First-principles data

r2SCAN gives CdZn4Se5 (I-4m2) a theoretical electronic band gap of 1.65 eV. When Cd0.2Zn0.8Se (alloy, zincblende, F-43m) is measured, the band gap is 2.37 eV (film, 300 K, spectroscopic ellipsometry).
r2SCAN gives In3Ga2AlN6 (P3m1) (+1% uniaxial strain along [0001]) a theoretical electronic band gap of 0.35 eV.
HSE06 gives an isolated sheet of MoS₂ (on the lattice of MoSe2) a theoretical electronic band gap of 1.30 eV.
r2SCAN+rVV10 predicts that Pt₃Pd₅Si₈ (Pm) (+3.6% shear strain between [001] and [010]) has a theoretical electronic band gap of 0.00 eV.
HSE06 gives B2NP (P3m1) a theoretical electronic band gap of 0.99 eV.
PBE0 predicts that BaInP (I41md) (remark: doubtful: the step to a band edge, which was taken from another method's bands, may not hold here) has a theoretical electronic band gap of 0.82 eV.
r2SCAN gives Cs₂InBiBrCl₅ (I4mm) a theoretical electronic band gap of 1.61 eV.
rev-vdW-DF2 gives Li₂TaNbS₆ (Pmc2₁) a theoretical electronic band gap of 0.46 eV.
HSEsol predicts that NaHZr2O5 (Cm) (on the lattice of NaHTi2O5) has a theoretical electronic band gap of 3.46 eV.
PBEsol+D3(BJ) predicts that GeSi₂N₄ (P2₁/m) (+1.6% biaxial strain in the (001) plane) has a theoretical electronic band gap of 3.26 eV.
PBEsol gives GeTa4C4Sn (Imm2) a theoretical electronic band gap of 0.00 eV.
HSE06 predicts that Cr2TiS4 (C2/m) has a theoretical electronic band gap of 0.00 eV.